Computed values

MACE-MPA-0 (machine-learned potential) run on HfTi2C3 (hafnium titanium carbide) [P3m1] (remark: doubtful) finished: wavenumber of the lowest-lying optical phonon at the Brillouin zone centre (negative if imaginary) = 110.2 1/cm
DFT-r2SCAN run on 6H-SiC [P6_3mc] finished: wavenumber of the lowest-lying optical phonon at the Brillouin zone centre (negative if imaginary) = 146.9 1/cm, average ε∞ = 6.608, polarization-averaged long-wavelength refractive index = 2.571, birefringence (ne − no) = 0.039 [observed: electronic permittivity 6.7 (6H, 300 K), refractive index 2.67 (α, 6H), size of the birefringence 0.043 (6-layer polytype, at 589 nm, Thibault's sodium-light value)]
PET-MAD-S 1.6 (machine-learned potential) run on SrAlF6 [Fm-3m], +1.2% biaxial strain in the (001) plane finished: wavenumber of the lowest-lying optical phonon at the Brillouin zone centre (negative if imaginary) = -56.66 1/cm
DFT-PBEsol run on intermetallic V2WMo [Fm-3m], in the Ta2WMo lattice finished: wavenumber of the lowest-lying optical phonon at the Brillouin zone centre (negative if imaginary) = 138.2 1/cm
DFT-PBEsol run on intermetallic SrLa2Al2 [Cmmm] finished: wavenumber of the lowest-lying optical phonon at the Brillouin zone centre (negative if imaginary) = 58.11 1/cm, electron-phonon coupling constant λ = 0.530, mean free path of electrons at 300 K = 3.052 nm
DFT-HSE06 run on ZrAl3-type Pd3In [I4/mmm], +2% uniaxial strain along [001] finished: wavenumber of the lowest-lying optical phonon at the Brillouin zone centre (negative if imaginary) = 97.06 1/cm
DFT-PBEsol run on Tl3SO4F [P-43m], in the Cs3SO4F lattice finished: wavenumber of the lowest-lying optical phonon at the Brillouin zone centre (negative if imaginary) = -102.4 1/cm
DFT (LDA) run on intermetallic PdAg2 [P-3m1] finished: wavenumber of the lowest-lying optical phonon at the Brillouin zone centre (negative if imaginary) = 70.89 1/cm
Stillinger-Weber (force field) run on Cd2Hg5Te7 (cadmium mercury telluride) [R3m] finished: wavenumber of the lowest-lying optical phonon at the Brillouin zone centre (negative if imaginary) = 17.01 1/cm
DFT-PBEsol run on Ta2NbAsP2 [Amm2], uniaxial [001] strain of -3%, laterally clamped finished: wavenumber of the lowest-lying optical phonon at the Brillouin zone centre (negative if imaginary) = 140.5 1/cm
DFT-HSE06 run on Ti2AgAl3 [Cmmm], +1.5% biaxial strain in the (010) plane finished: wavenumber of the lowest-lying optical phonon at the Brillouin zone centre (negative if imaginary) = 110.2 1/cm
DFT-r2SCAN run on Sr2Cd4AlInSi2 [C2], at 1 GPa finished: wavenumber of the lowest-lying optical phonon at the Brillouin zone centre (negative if imaginary) = 50.85 1/cm
DFT-HSE06 run on intermetallic RhCu2Al3 [P-3m1] finished: wavenumber of the lowest-lying optical phonon at the Brillouin zone centre (negative if imaginary) = 110.0 1/cm
r2SCAN+D3(BJ) run on RaSrPd2O6 [P3m1] finished: wavenumber of the lowest-lying optical phonon at the Brillouin zone centre (negative if imaginary) = 22.77 1/cm, average ε∞ = 5.268, polarization-averaged long-wavelength refractive index = 2.295, birefringence (ne − no) = 0.684
DFT-PBEsol run on Sr4Ti3O10 (strontium titanium oxide) [I4/mmm], (001)-plane biaxial strain: +0.5% finished: wavenumber of the lowest-lying optical phonon at the Brillouin zone centre (negative if imaginary) = -54.90 1/cm, average ε∞ = 5.655, polarization-averaged long-wavelength refractive index = 2.378, birefringence (ne − no) = -0.043 [observed: unstrained Sr4Ti3O10 (I4/mmm): electronic permittivity 4.7 (powder, infrared reflectivity fit)]
DFT-PBEsol run on RhIn2 [Cmc21], -1.5% uniaxial strain along [001] finished: wavenumber of the lowest-lying optical phonon at the Brillouin zone centre (negative if imaginary) = 26.50 1/cm
SevenNet-0 (machine-learned potential) run on SrPtGe3 (strontium platinum germanide) [I4mm], pressure: 5 GPa finished: wavenumber of the lowest-lying optical phonon at the Brillouin zone centre (negative if imaginary) = 53.63 1/cm
rVV10 run on Hg3As2I2 [P-1] (remark: doubtful: it relaxed to a cell whose proportions differ from the given one's by over 8%) finished: wavenumber of the lowest-lying optical phonon at the Brillouin zone centre (negative if imaginary) = 25.01 1/cm
DFT-r2SCAN run on antifluorite Li2Te [Fm-3m], -1% biaxial strain in the (001) plane finished: wavenumber of the lowest-lying optical phonon at the Brillouin zone centre (negative if imaginary) = 256.9 1/cm, average ε∞ = 4.577, polarization-averaged long-wavelength refractive index = 2.139, birefringence (ne − no) = 0.008
DFT-PBEsol run on intermetallic ZrRh3 [Pm-3m], in the TiRh3 lattice finished: wavenumber of the lowest-lying optical phonon at the Brillouin zone centre (negative if imaginary) = 189.5 1/cm, electron-phonon coupling constant λ = 0.319, mean free path of electrons at 300 K = 10.01 nm
rVV10 run on 1T-ZrTe2 [P-3m1], +3% uniaxial strain along [11-20] finished: wavenumber of the lowest-lying optical phonon at the Brillouin zone centre (negative if imaginary) = 96.34 1/cm
DFT-PBEsol run on intermetallic LaHfRh2 [P4/mmm] finished: wavenumber of the lowest-lying optical phonon at the Brillouin zone centre (negative if imaginary) = 59.98 1/cm, ab-plane electron-phonon resistivity at 300 K = 57.60 μΩ·cm, phonon-limited resistivity along the c axis at 300 K = 56.68 μΩ·cm, electron-phonon coupling constant λ = 1.078, mean free path of electrons at 300 K = 2.261 nm
PET-OMAD-S (machine-learned potential) run on Hf3TiC4 [Pm-3m] finished: wavenumber of the lowest-lying optical phonon at the Brillouin zone centre (negative if imaginary) = 137.7 1/cm
DFT-r2SCAN run on CsKOsO4 [I-4] finished: wavenumber of the lowest-lying optical phonon at the Brillouin zone centre (negative if imaginary) = 60.91 1/cm, average ε∞ = 2.377, polarization-averaged long-wavelength refractive index = 1.542
Stillinger-Weber (force field) run on Cd3Hg3Se2Te4 [Cm] finished: wavenumber of the lowest-lying optical phonon at the Brillouin zone centre (negative if imaginary) = 40.52 1/cm
DFT-PBEsol run on Zn2PCl2 [C2/m] finished: wavenumber of the lowest-lying optical phonon at the Brillouin zone centre (negative if imaginary) = -64.12 1/cm, average ε∞ = 5.633, polarization-averaged long-wavelength refractive index = 2.373
SevenNet-0 (machine-learned potential) run on Ga2Al3As5 (gallium aluminum arsenide) [Cm], uniaxial [100] strain of -2.4%, laterally clamped finished: wavenumber of the lowest-lying optical phonon at the Brillouin zone centre (negative if imaginary) = 73.65 1/cm
DFT-PBEsol run on In2B5N4As3 [Cm] finished: wavenumber of the lowest-lying optical phonon at the Brillouin zone centre (negative if imaginary) = 33.93 1/cm
HSE06+D3 run on SbSBr [C2/m], pressure: 4 GPa finished: wavenumber of the lowest-lying optical phonon at the Brillouin zone centre (negative if imaginary) = 56.81 1/cm
DFT-PBEsol run on intermetallic MgLaAu2Zn2 [P-3m1] finished: wavenumber of the lowest-lying optical phonon at the Brillouin zone centre (negative if imaginary) = 58.38 1/cm, ab-plane electron-phonon resistivity at 300 K = 26.62 μΩ·cm, phonon-limited resistivity along the c axis at 300 K = 51.37 μΩ·cm, electron-phonon coupling constant λ = 0.651, mean free path of electrons at 300 K = 4.990 nm
DFT-HSE06 run on γ-MoC [P-6m2], -1% biaxial strain in the (0001) plane finished: wavenumber of the lowest-lying optical phonon at the Brillouin zone centre (negative if imaginary) = 545.1 1/cm
DFT-PBEsol run on Ta2WMoP4 (tantalum tungsten molybdenum phosphide) [P3m1] finished: wavenumber of the lowest-lying optical phonon at the Brillouin zone centre (negative if imaginary) = 98.76 1/cm, ab-plane electron-phonon resistivity at 300 K = 30.21 μΩ·cm, phonon-limited resistivity along the c axis at 300 K = 29.02 μΩ·cm, electron-phonon coupling constant λ = 0.447, mean free path of electrons at 300 K = 5.253 nm